First-principles data

trigonal Ru2NaRb3O8 in P-3m1, no. 164, neutral Na interstitial (Na_i), 28-atom simulation cell by PBEsol+DMFT → largest lasting moment of a d shell in the paramagnet 1.442 μB, largest instantaneous moment of a d shell 2.056 μB
Cu2HgSnS4 in I-42m, As substituting for Cu, 1 in 8 by DFT-r2SCAN → theoretical widest gap near the Fermi level 0.269 eV, theoretical gap between filled and empty levels 0.269 eV [measured: undoped Cu2HgSnS4 (I-42m): band gap 0.83 eV (powder, UV/Vis/NIR diffuse reflectance)]